Calculated properties

CuBC4N4 in P-43m, -1.5% uniaxial strain along [001] by DFT (PBEsol) -> low-frequency dielectric constant 3.4
In$_2$Cu$_3$ in #12 by HSE06 hybrid DFT -> computed bandgap 0.00 eV
SnNi$_6$Hf in #123 by PET-OMat-S (machine-learned potential) -> VRH shear modulus G 85.58 GPa, VRH Young's modulus 221.4 GPa, C11 261.7 GPa, C12 137.7 GPa, C13 137.9 GPa, C33 258.1 GPa
SnO in #31, shear strain of +1.2% between the [100] and [001] directions by HSE06 hybrid DFT -> computed direct band gap 2.771 eV [experimental value: unstrained SnO (P4/nmm): smallest direct gap 2.5 eV]
2H-ZnS, +0.75% strain applied along the [1-100] axis by r2SCAN meta-GGA -> mean atomic volume 19.6 Å³/atom [experimental value: unstrained ZnS (P63mc): volume 19.81 Å³/atom (diffraction)]
PbSn$_7$ in #215 by HSE06 hybrid DFT -> longitudinal wave velocity of the polycrystalline aggregate 3.485 km/s, polycrystalline transverse sound velocity 1.996 km/s, θ$_D$ from elastic constants 200.0 K
Al5P3As2 in C2, on the lattice of Ga5P3As2 by r2SCAN meta-GGA (remark: without LO-TO splitting) -> highest-frequency Γ mode without LO–TO splitting 438 cm-1
MgCa$_3$Se$_4$ in #44 by DFT (PBEsol) -> compression modulus 42 GPa
BeS in #164, ε$_{biax}$ = -3% in the (0001) plane by r2SCAN+D3(BJ) -> elastic strain energy 20.96 meV/atom, mean biaxial stress (tension positive) -7.611 GPa
RhAlF$_6$ in #148, -1.5% strain applied along the [1-100] axis by r2SCAN meta-GGA -> mean atomic volume 11.0 Å³/atom
MnCo5Pt2 in I4/mmm by HSE06 hybrid DFT (remark: doubtful) -> max. Γ phonon freq. (computed cell) 273.7 cm-1, mixing energy relative to Co$_3$Pt and Mn$_3$Pt in the Pm-3m structure -75.98 meV/atom
Mo$_4$CoNb in #35 by SevenNet-l3i5 (machine-learned potential) (remark: without LO-TO splitting) -> highest-frequency Γ mode without LO–TO splitting 227 cm-1
BiCdInBr$_5$Cl in #1 by r2SCAN+SOC -> mean atomic volume 35.5 Å³/atom
SnBe$_2$GeAs$_4$ in #82, ε$_{biax}$ = +2% in the (001) plane by PET-OMat-S (machine-learned potential) -> minimum optical phonon frequency ω$_{min}$ at the Γ point (imaginary modes negative) 87.39 cm-1
Ag$_2$AuNi in #160 by EAM (force field) (remark: without LO-TO splitting) -> highest-frequency Γ mode without LO–TO splitting 210 cm-1
PbAlMn in #107 by DFT-LDA (remark: doubtful: it relaxed to a cell whose proportions differ from the given one's by over 8%) -> DOS within ~0.2 eV of E$_F$ 0.549 states/eV per atom, mean Fermi speed 5.486 10⁵ m/s, spin polarisation in the vicinity of the Fermi level -24.00 %, maximum atom-resolved spin moment 3.447 Bohr magnetons
Mg$_2$Sb$_2$S$_4$BrCl in #8 by SCAN -> hole eff. mass (directional harmonic avg.) 2.087 m0, mixing energy relative to MgSbS$_2$Br and MgSbS$_2$Cl in the C2/m structure -1.253 meV/atom
CdZnBe$_2$Se$_4$ in #82 by HSE06 hybrid DFT -> computed bandgap 3.18 eV
In$_2$Au$_2$MgCa in #164 by PET-MAD-S 1.6 (machine-learned potential) -> mean atomic volume 22.2 Å³/atom
Ti$_5$Si in #65 by PET-OMAD-S (machine-learned potential) (remark: without LO-TO splitting) -> highest-frequency Γ mode without LO–TO splitting 305 cm-1
ordered LiCl$_{0.75}$Br$_{0.25}$ in #221, ε$_{biax}$ = +1.2% in the (001) plane by r2SCAN meta-GGA -> mean atomic volume 18.0 Å³/atom
Cu$_2$SrGeS$_3$Se in #1 by DFT (PBEsol) -> effective mass of electrons 0.42 m0
Zr$_2$CSb in #194 by DFT (PBEsol) -> minimum optical phonon frequency ω$_{min}$ at the Γ point (imaginary modes negative) 80.37 cm-1
HgZnPd$_4$Ca$_4$ in #12 by HSE06 hybrid DFT -> computed bandgap 0.00 eV